Calculated properties

| Crystal | Space group | Case | Method | Remark | Result | measured |
|---|---|---|---|---|---|---|
| BaSrLaTaO6 | Cm | - | SevenNet-0 (machine-learned potential) | - | formation enthalpy -3.13 eV/atom | - |
| tetragonal intermetallic ZrRh$_{2}$Au | P4/mmm, No. 123 | - | TM | - | density of states within about 0.2 eV of the Fermi energy 0.819 states/eV per atom; Fermi-surface average of v$_{F}$ 3.137 10⁵ m/s | - |
| triclinic Na$_{2}$HPS$_{4}$ | P1, No. 1 | - | GGA-PBEsol | - | calculated band gap E$_{g}$ 2.37 eV | - |
| monoclinic La$_{2}$YFe$_{3}$Si$_{6}$ (lanthanum yttrium iron silicide) | C2/m, No. 12 | - | PET-OMAD-S (machine-learned potential) | - | lowest zone-center optical phonon frequency (negative if imaginary) -57.20 cm^-1 | - |
| Heusler YAu$_{2}$In | - | - | SevenNet-l3i5 (machine-learned potential) | - | lowest zone-center optical phonon frequency (negative if imaginary) 51.31 cm^-1 | - |
| orthorhombic Sc$_{2}$ZrAgCu$_{2}$Al$_{3}$ | Amm2, No. 38 | - | GGA-PBEsol | - | formation enthalpy -0.41 eV/atom | - |
| InAl3AsSb3 | R3m | - | PET-OMat-S (machine-learned potential) | - | bulk modulus K 49 GPa | - |
| cubic BeHg$_{3}$S$_{4}$ (beryllium mercury sulfide) | P$\bar{4}$3m, No. 215 | - | r2SCAN meta-GGA | - | calculated minimum vertical band gap 0.914 eV | - |
| orthorhombic MgAlAsO | Pca2$_{1}$, No. 29 | - | r²SCAN+D3(BJ) | - | calculated band gap E$_{g}$ 1.85 eV | - |
| CaPtP | P63/mmc | - | r2SCAN meta-GGA | - | density of states within about 0.2 eV of the Fermi energy 0.456 states/eV per atom; G$_{VRH}$ 39.21 GPa; Hill-averaged Young's modulus 104.2 GPa; elastic constant C$_{11}$ 208.2 GPa; elastic constant C$_{12}$ 137.5 GPa; elastic constant C$_{13}$ 48.16 GPa | - |
| trigonal BaLaPd$_{2}$P$_{2}$ (barium lanthanum palladium phosphide) | P$\bar{3}$m1, No. 164 | at 6 GPa | HSE06 hybrid DFT | - | lowest zone-center optical phonon frequency (negative if imaginary) 78.34 cm^-1 | - |
| trigonal Al$_{6}$P$_{3}$AsSb$_{2}$ | P3m1, No. 156 | uniaxially strained by +1% along [0001] | PET-MAD-S 1.6 (machine-learned potential) | - | V/N 23.9 Å³ per atom | - |
| tetragonal intermetallic Ag$_{2}$Au$_{3}$Zn | P4/mmm, No. 123 | in the Ag$_{2}$Pd$_{3}$Zn lattice | HISS+SOC | - | density of states within about 0.2 eV of the Fermi energy 0.233 states/eV per atom | - |
| monoclinic In$_{5}$P$_{2}$As$_{2}$Sb | Cm, No. 8 | - | PET-OMAD-S (machine-learned potential) | - | G$_{VRH}$ 25.12 GPa; Hill-averaged Young's modulus 65.26 GPa; ν$_{H}$ 0.299; estimated Vickers hardness (empirical correlation) 3.794 GPa; longitudinal wave speed c$_{L}$ in a polycrystal 4.045 km s⁻¹; shear sound speed (polycrystalline) 2.166 km s⁻¹ | - |
| ScNbCo4 | F-43m | - | SCAN | - | density of states within about 0.2 eV of the Fermi energy 1.241 states/eV per atom | - |
| YbRu2P2 | I4/mmm | - | PET-OMat-S (machine-learned potential) | - | V/N 15.4 Å³ per atom | - |
| tetragonal intermetallic Pd$_{3}$Au | I4/mmm, No. 139 | under biaxial strain of -2.25% in the (100) plane, other dimensions fixed | GGA-PBEsol | - | density of states within about 0.2 eV of the Fermi energy 1.487 states/eV per atom; Fermi-surface average of v$_{F}$ 2.594 10⁵ m/s; strain energy E$_{s}$ 20.88 meV/atom; avg. in-plane stress (+ = tension) -10.64 GPa | - |
| orthorhombic Li$_{2}$Ag$_{2}$TiSe$_{4}$ (lithium silver titanium selenide) | C222, No. 21 | - | HSE06 hybrid DFT | - | calculated minimum vertical band gap 2.302 eV; hole effective mass (harmonic mean over directions) 0.619 m_0 | - |
| rhombohedral intermetallic Zr$_{2}$Ir$_{3}$In$_{2}$ | R$\bar{3}$m, No. 166 | - | GGA-PBEsol | - | lowest zone-center optical phonon frequency (negative if imaginary) 71.88 cm^-1 | - |
| orthorhombic InGaPSb | Pmm2, No. 25 | under biaxial strain of +1% in the (100) plane | MS0 | - | strain energy E$_{s}$ 2.213 meV/atom; avg. in-plane stress (+ = tension) 1.272 GPa | - |
| orthorhombic Sc$_{5}$GaN$_{6}$ (scandium gallium nitride) | Pmmm, No. 47 | - | SCAN | doubtful: it includes the strain energy of another functional's geometry | formation enthalpy -1.85 eV/atom | - |
| cubic intermetallic VW | Pm$\bar{3}$m, No. 221 | - | r2SCAN meta-GGA | - | density of states within about 0.4 eV of the Fermi energy 0.854 states/eV per atom | - |
| tetragonal intermetallic Hf$_{5}$Ag | P4/mmm, No. 123 | - | r2SCAN meta-GGA | - | lowest zone-center optical phonon frequency (negative if imaginary) 52.05 cm^-1 | - |
| tetragonal BaAuSb (barium gold antimonide) | I4$_{1}$md, No. 109 | - | GGA-PBEsol | - | V/N 30.1 Å³ per atom | BaAuSb (P63/mmc): volume = 30.26 Å³/atom (293 K, diffraction) |